Calculated properties

collinsite (Ca2Mg(PO4)2·2H2O) by r2SCAN+rVV10 → formation energy per atom -2.49 eV atom⁻¹
CsFe2AuO5 (Cmme) by r2SCAN+U → formation energy per atom -1.22 eV atom⁻¹
CaFeNiO6Sm (#7) by r2SCAN+U → formation energy per atom -2.35 eV atom⁻¹
Ag3AsS3 (R3c) by GGA-PBE → formation energy per atom -0.11 eV atom⁻¹ [experiment: formation enthalpy = -121.4 kJ/mol (powder, 298 K, EMF with solid electrolyte)]
Y2OsAl4Ge2 (I4/mmm) by r²SCAN → formation energy per atom -0.71 eV atom⁻¹
Al3NiRh2 (#123) by r²SCAN → formation energy per atom -0.99 eV atom⁻¹
Au7La2Sb3 (#150) by GGA-PBE → formation energy per atom -0.47 eV atom⁻¹
PaMo6S8 (R-3) by r²SCAN → formation energy per atom -1.02 eV atom⁻¹
Mn2N3P (#36) by r²SCAN → formation energy per atom -0.68 eV atom⁻¹
AlH4K (#137) by HSE → formation energy per atom -0.21 eV atom⁻¹ [experiment: AlH4K (Pnma): formation enthalpy = -183.7 kJ/mol (single crystal, 298 K)]
NaIrSe2 (R-3m) by r2SCAN+rVV10 → formation energy per atom -0.70 eV atom⁻¹
Cs3BiTe4 (Cmc21) by GGA-PBE → formation energy per atom -0.64 eV atom⁻¹
Br4CrI3Mn2 (#12) by r2SCAN+rVV10 → formation energy per atom -0.81 eV atom⁻¹
Ni2PSn (#62) by r²SCAN → formation energy per atom -0.40 eV atom⁻¹
WSi2N4 (P63/mmc) by r²SCAN → formation energy per atom -1.11 eV atom⁻¹
Cl5OPS (#1) by r2SCAN+D4 → formation energy per atom -0.85 eV atom⁻¹
Ba2FeO6U (#225) by r2SCAN+U → formation energy per atom -3.05 eV atom⁻¹
Co2LuSb2V (#160) by LDA → formation energy per atom -0.55 eV atom⁻¹
HgO2Rb2 (#139) by r2SCAN+rVV10 → formation energy per atom -1.19 eV atom⁻¹
Ga2K2O10Ti3 (#146) by r²SCAN → formation energy per atom -2.68 eV atom⁻¹
InCl (Fm-3m) by r2SCAN+rVV10 → formation energy per atom -0.91 eV atom⁻¹ [experiment: InCl (cubic, P213): formation enthalpy = -186.2 kJ/mol (298 K)]
CuMgY (#189) by r²SCAN → formation energy per atom -0.20 eV atom⁻¹
FeNaO2 (#227) by r²SCAN → formation energy per atom -1.72 eV atom⁻¹ [experiment: Na2Fe2O4 (phase not stated): formation enthalpy = -1330.5 kJ/mol (298 K)]
Ba4S3Cl2 (Cmcm) by r²SCAN → formation energy per atom -2.50 eV atom⁻¹